Calculated properties

* BC8 C: DFT-PBEsol volume per atom 6 Å³ per atom [expt.: C (Fd-3m): volume 5.67 Å³/atom (303 K, diffraction)]
* In$_4$PO$_4$Cl (C2/m): SevenNet-l3i5 (machine-learned potential) modulus of rigidity (Hill average) 28.92 GPa, VRH-averaged elastic modulus E 75.87 GPa
* Ba$_2$SnTiO$_6$ (Fm-3m): PBE+U energy difference ΔE with respect to the Amm2 phase -4.80 meV/atom
* Ge5C7 (Cm), at 6 GPa: DFT (r2SCAN) longest C bond length in the first coordination shell 2.180 angstrom, ΔV/V$_0$ -5.408 %
* InGaZnO$_4$ (R3m), -1.2% biaxial strain in the (0001) plane: DFT-PBE strain-induced change in total energy 2.830 meV/atom, direction-averaged in-plane stress σ$_{ip}$ (positive for tension) -3.103 GPa
* V$_3$B$_2$ (P4/mbm), +4.5% shear strain between [001] and [100]: DFT (r2SCAN) calculated band gap E$_g$ 0.0 eV [expt.: unstrained V3B2 (P4/mbm): band gap 0 eV (metallic, no gap)]
* ordered GaSe$_{0.25}$S$_{0.75}$, sheet, -1.6% uniaxial strain in its plane, at right angles to a shortest lattice vector: DFT (r2SCAN) lattice constant a 3.661 angstrom, lattice constant b 6.204 angstrom, mean distance to the closest neighbouring atom 2.341 angstrom, vertical height h between the lowest and highest atoms 4.728 angstrom, shortest S nearest-neighbour distance 2.314 angstrom, longest S bond length in the first coordination shell 2.348 angstrom
* Pt$_2$Sb$_3$ (P6$_3$/mmc): SevenNet-0 (machine-learned potential) volume per atom 23 Å³ per atom